First-principles data

Compound & Symmetry & System & Functional & Volume [A^3/atom] & expt. \\
\hline
InPt$_2$CdBa & F222 & - & HISS+SOC & 23.9 & - \\
Al$_2$RhPt$_2$Ru & P-4m2 & - & mBEEF & 16.6 & - \\
CaNiN (calcium nickel nitride) & P4$_2$/mmc & - & HSE12s & 14.5 & volume 14.98 Å³/atom (diffraction) \\
Zr$_2$SrCa$_2$O$_7$ & I4/mmm & - & r²SCAN & 14.3 & - \\
Al$_2$Ga$_2$N$_3$As & Pmm2 & - & HSE & 13.2 & - \\
CsAuMgTe2 & Cmme & - & HSE & 37.0 & - \\
In$_3$AlZn$_2$Zr$_6$ & I4mm & - & PET-OMAD-S (machine-learned potential) & 19.6 & - \\
Pd$_2$LaBaSb$_2$ & P-3m1 & - & vdW-DF3-opt1 & 27.0 & - \\
B$_2$PAs & P-4m2 & (100) in-plane biaxial strain of -0.75% & HSE & 12.4 & - \\
Zn$_4$MgS$_2$Se$_3$ & R3m & - & r²SCAN & 22.1 & - \\
Cu2ZnSiS4 & Pc & +1.5% biaxial strain in the (001) plane & r²SCAN & 18.3 & unstrained Cu2ZnSiS4 (Pmn21): volume 18.26 Å³/atom (296 K, diffraction) \\
Mo$_5$W$_2$Zr & I4/mmm & - & EAM (force field) & 16.3 & - \\
MoTaSi$_3$C$_5$ & R3m & - & HSE & 11.6 & - \\
elpasolite cesium sodium yttrium fluoride & - & - & r²SCAN & 18.3 & - \\
Ga3B4P7 & I-4m2 & -3% biaxial strain in the (100) plane & r²SCAN & 14.4 & - \\
Cd2Zn2S3Te & Amm2 & at 4 GPa & GGA-PBEsol & 22.6 & - \\